First-principles data

formula  symmetry  case  functional  remark  result  lab value
SnZnY$_2$(001) slab  P2$_1$/m  7.9 Å film  DFT (PBEsol)  -  E$_{surf}$ 1.32 J/m²  -
Co3PdN  Pm-3m  -  HSE12s  doubtful: the cells may be in different spin or electronic states, so their differences needn't come from the stated change  maximum local spin moment 2.216 Bohr magnetons  Co3PdN (Pm-3m): ordered moment 1.2 μB (film, for Co, magnetometry)
Zn$_5$Zr$_2$Sc(100) slab  I4/mmm  11.1 Å film  r2SCAN meta-GGA  -  average nearest-neighbor distance ⟨d$_{NN}$⟩ 2.717 Å; film thickness measured between the outermost atomic centers 9.330 Å; shortest interatomic contact 2.625 Å  -
AlRh$_8$  I4/mmm  -  HSE06 hybrid DFT  -  density of states within about 0.2 eV of the Fermi energy 1.111 states/eV per atom  -
D019 WIr3  P63/mmc  -  DFT-LDA  doubtful: it includes the strain energy of another functional's geometry  ΔH$_f$ -0.37 eV/atom  -
BaIr4In6  I-42m  (001) surface, 9.9 Å film  HSE06 hybrid DFT  doubtful: it includes the strain energy of another functional's geometry  E$_{surf}$ 1.25 J/m²  -
In$_2$Mg$_4$N  I4$_1$/amd  neutral N vacancy defect (v$_{N}$), 28-atom cell, from the pure elements  DFT (PBEsol)  -  energy of formation 2.12 eV  -
Cu$_5$Sc$_6$Mg(010) slab  Cmmm  6.9 Å film  MACE-MPA-0 (machine-learned potential)  -  E$_{surf}$ 1.20 J/m²  -